DFT results

compound	symmetry	case	method	remark	result	experiment
RbAlSe2	I4/mcm	-	PET-OMAD-S (machine-learned potential)	-	shear modulus (Hill average) 15.74 GPa; Young's modulus (Hill average) 38.99 GPa; elastic constant C11 43.48 GPa; elastic constant C12 11.36 GPa; elastic constant C13 8.60 GPa; elastic constant C33 88.68 GPa	-
CdZn3Ca4Si4	No. 44	-	optB88-vdW	doubtful: it includes the strain energy of another functional's geometry	energy of mixing from CaZnSi and CaCdSi in the P63/mmc structure 9.831 meV/atom	-
SnZn3Te4	P-43m	-	r²SCAN	-	lowest optical phonon at the zone centre (negative if imaginary) 34.00 cm⁻¹	-
PbSbO2Br	No. 11	-	PBEsol	-	highest zone-centre vibration of the computed cell 555.7 cm⁻¹	-
6H-carborundum	No. 186	-	GFN1-xTB (tight binding)	-	volume 11.3 Å³/atom	volume 10.36 Å³/atom (6-layer polytype, diffraction)
cubic tantalum monocarbide	-	(110) biaxial strain, ε = -0.5%	LDA (VWN)	-	density of states within about 0.2 eV of the Fermi level 0.315 states/eV per atom; mean Fermi velocity 9.413 10⁵ m/s	-
AgCaI5Br	No. 1	-	HSE12s	-	volume 39.6 Å³/atom	-
ordered Ge0.625Si0.375	No. 160	[11-20] axis strained by +2.4%, remaining dimensions unchanged	Tersoff (force field)	-	lowest optical phonon at the zone centre (negative if imaginary) 77.42 cm⁻¹	-
MoTi2GeSi5	No. 5	-	PBEsol	-	lowest optical phonon at the zone centre (negative if imaginary) 130.1 cm⁻¹; electron-phonon coupling constant λ 0.231; electrons' mean free path at 300 K 14.33 nm	-
Co8MoCr	No. 83	-	r²SCAN+rVV10	doubtful	volume 11.3 Å³/atom	-
AlCd2NaS4	No. 121	-	vdW-DF3-opt2	-	bulk modulus 49 GPa	-
V2NbC2	No. 166	-	PBEsol	-	bulk modulus 247 GPa	-
AlInScZr	No. 139	-	HSE06	-	lowest optical phonon at the zone centre (negative if imaginary) 107.5 cm⁻¹	-
CdPb4STe4	No. 166	-	PET-OMAD-S (machine-learned potential)	-	elastic constant C44 27.05 GPa; Poisson's ratio (Hill average) 0.335; longitudinal speed of sound in a polycrystal 2.875 km/s; transverse speed of sound in a polycrystal 1.431 km/s; elastic Debye temperature 153.1 K	-
MgLiKSe2	No. 119	-	HSE06	-	calculated band gap 3.40 eV	-
Sr4ZnIn	P4/mmm	-	HSE06	-	calculated band gap 0.00 eV	-